First-principles data

Task: estimate the sX-LDA result for MgCdTeS in Cm.
Answer: mean electron mass 0.17 electron masses

Q: What does DFT-PBEsol give for trigonal PdCo2NiGe2 in P3m1, trigonal?
A: The lowest optical phonon at the zone centre (negative if imaginary) is 116.5 cm⁻¹.

Task: estimate the HSE12 result for C_Si (7-fold site) in triclinic Fe3Al2Si3 in P-1, triclinic (4.17% C) (remark: doubtful: the cell isn't fully relaxed).
Answer: calculated widest gap near the Fermi level 1.352 eV and calculated gap between filled and empty levels 1.352 eV
In the lab, undoped Fe3Al2Si3 (P-1) shows a band gap of 0.18 eV (polycrystal, Arrhenius plot of resistivity).

Q: What does hybrid DFT (HSE06) give for the (11-20) surface of Ti2Ru4PtAl3 in R3m (6.4 Å film)?
A: The calculated band gap is 0.00 eV.

Task: estimate the HSE06+D3(BJ) result for Mo_W (site 1 of 3) in trigonal TaW3S5Se3 in P3m1, trigonal (1 in 9).
Answer: density of states within about 0.4 eV of the Fermi level 0.153 states/eV per atom

Task: estimate the hybrid DFT (HSE06) result for a neutral Ca vacancy in Ca4InSb in P4/mmm (24-atom cell).
Answer: density of states within about 0.4 eV of the Fermi level 0.365 states/eV per atom

Q: What does SOGGA give for cubic Mn (manganese metal) in Fm-3m, cubic?
A: The density of states within about 0.4 eV of the Fermi level is 1.467 states/eV per atom.

Q: What does GFN1-xTB (tight binding) give for cubic Nb3S in Pm-3n, cubic?
A: The volume is 18.8 Å³ per atom.

Task: estimate the DFT-PBEsol result for melilite-type Sr2CuSi2O7.
Answer: volume 13.8 Å³ per atom

Task: estimate the N12 result for the (11-20) surface of PtAg2Cu4 in R3m (5.4 Å film).
Answer: calculated band gap 0.00 eV

Task: estimate the EV93 result for Mn_Ca in post-titanite CaGe2O5 (1 in 4).
Answer: net spin moment of the cell 5 μB and largest spin moment on one atom 4.562 μB

Task: estimate the r2SCAN+rVV10 result for monoclinic Sn3ZnO4 in Pm, monoclinic.
Answer: mean electron mass 0.30 electron masses

Q: What does DFT (r2SCAN) give for Hf7ZrC2N2 in C2?
A: The volume is 16.1 Å³ per atom.

Q: What does HSEsol give for cubic MgRuNiAl in F-43m, cubic?
A: The density of states within about 0.4 eV of the Fermi level is 0.297 states/eV per atom.

Task: estimate the rVV10 result for Sc_Mo (site 2 of 3) in trigonal TaMo3Se6Te2 in P3m1, trigonal (1 in 9) (remark: doubtful).
Answer: net spin moment of the cell 0.941 μB

Q: What does MEAM (force field) give for orthorhombic CrCo(001) in Pmma, orthorhombic (12.9 Å film)?
A: The surface energy is 1.83 J/m².